Calculated properties

MgBeSn2P4 in I-4; DFT-HSE06; calculated smallest valence-to-conduction band separation at the same k-point 1.94 eV
BeCd<sub>2</sub>Te<sub>3</sub> in No. 36; DFT-HSE06; formation energy from the elements -0.5 eV/atom
delafossite AlCuO<sub>2</sub> in No. 166; DFT-r2SCAN; phonon thermal conductivity along the c axis at 300 K from r2SCAN Boltzmann transport calculations 74.78 W/m·K; Λ at κ<sub>cum</sub>/κ<sub>L</sub> = 0.5 (r2SCAN phonon BTE, 300 K) 83.4 nm; isotope-pure κ<sub>ph</sub> at T = 300 K, averaged over directions (BTE, r2SCAN) 63.33 W/m·K; 4ph scattering rate Γ<sub>4ph</sub> normalised by the total rate for heat-carrying modes at 300 K (BTE with r2SCAN force constants) 9.0 %; lattice contribution to the thermal conductivity at 300 K, maximized over direction (Boltzmann equation, r2SCAN functional) 74.78 W/m·K [experimental value: thermal conductivity 3.5 W/(m K) (delafossite, 298 K)]
MoIn<sub>6</sub>O<sub>12</sub> in No. 148; DFT-HSE06; formation energy from the elements -1.6 eV/atom
delafossite CuGaO2 in R-3m; DFT-HSE06; calculated smallest valence-to-conduction band separation at the same k-point 3.80 eV; mass density 6.25 g/cm^3; E<sub>compound</sub> − E<sub>competing</sub> phases -20 meV atom⁻¹ [experimental value: density 6.034 g/cm³ (X-ray); CuGaO2 (Pna21): band gap 1.47 eV (powder, diffuse reflectance absorption edge)]
LuNaO<sub>2</sub> in No. 166; an optimally tuned hybrid (PBE-based, with a spin-orbit correction); calculated energy difference ΔE<sub>g</sub> between the smallest direct and fundamental band gaps using the optimally tuned (OT) hybrid 0.00 eV
CuPd<sub>6</sub>Te in No. 12; DFT-r2SCAN; volume per atom 15 Å³ per atom
Mo<sub>2</sub>GdBaN<sub>5</sub> in No. 123; DFT-r2SCAN (remark: the magnetic order is undecided); largest local moment 6.90 Bohr magnetons; μ<sub>0M</sub> 0.62 T; Fermi-level spin polarization magnitude 12 %; ferromagnetic stabilization energy relative to the lowest competing magnetic order 2 meV per magnetic atom
BaZnCO<sub>3</sub>F<sub>2</sub> in No. 176; DFT-r2SCAN; formation energy from the elements -2.6 eV/atom
tetragonal Sm₂MgGe₂ in P4/mbm; DFT-r2SCAN; shear modulus 56 GPa; tensile modulus 135 GPa
Pt8Au in Immm; r2SCAN+rVV10; K<sub>0</sub> 272 GPa
ilmenite TiNiO<sub>3</sub> in No. 148, (0001) facet; DFT-r2SCAN; surface energy per unit area 1.1 J/m2
BaNd2ZnS5 in I4/mcm, temperature: 300, mass of: Ba, mass: 40.0; Boltzmann equation in r2SCAN, with Ba's mass set to 40; share of κ<sub>lat</sub> due to interband phonon tunnelling at 300 K (r2SCAN, Boltzmann equation, mass substitution on one element) 17.00 %; Γ<sub>4ph</sub>/Γ<sub>total</sub> of heat-carrying phonons at 300 K (r2SCAN, BTE, mass of one element changed) 9.0 %; mean free path Λ<sub>50</sub> at which the normalized cumulative κ<sub>lat</sub> reaches 0.5 (r²SCAN BTE, one element's mass modified, T = 300 K) 19.8 nm; BTE-calculated LTC along the a axis at 300 K using r2SCAN with one element assigned a different mass 1.60 W/m·K; κ<sub>l</sub>,b (300 K, BTE, r2SCAN, mass substitution on one element) 1.60 W/m·K; phonon thermal conductivity in the c direction at 300 K from the BTE with r2SCAN force constants and one element assigned a different mass 1.60 W/m·K
AuCu3-type YIn3 in Pm-3m; DFT-r2SCAN; current spin polarisation (positive for majority spin) 0.00 %; lowest plasma frequency ω<sub>p</sub> along any direction 6.51 eV; largest plasma energy ħω_p along any direction 6.51 eV; resistivity–MFP product 11.3 10⁻¹⁶ Ω m²; ρ<sub>0λ</sub> along the optimal transport axis 11.3 10⁻¹⁶ Ω m²; resistivity times electron mean free path along the axis where the product is largest 11.3 10⁻¹⁶ Ω m²
CoTa<sub>4</sub>As in No. 124; DFT-r2SCAN; r2SCAN square-wire resistivity ρ (w = 8 nm, T = 300 K) 97.8 μΩ-cm
Pd<sub>6</sub>TiLi in No. 225; DFT-PBEsol; electron-phonon resistivity at 300 K 19 μΩ-cm